DFT results

formula & space group & case & method & remark & volume [Å³ per atom] & lab value \\
\hline
CuC6 & P6/mmm & - & GFN1-xTB (tight binding) & - & 9.4 & - \\
MgS & P63mc & - & MACE-MPA-0+D3(BJ) (machine-learned potential) & - & 22.4 & MgS (Fm-3m): volume 17.61 Å³/atom (diffraction) \\
Nb₂MoRu₉ & P4/mmm, No. 123 & - & PET-OMat-S (machine-learned potential) & - & 14.7 & - \\
Al₂RuFeO₆ & R3, No. 146 & (0001) in-plane biaxial strain of +0.75% & DFT (PBEsol) & doubtful & 9.4 & - \\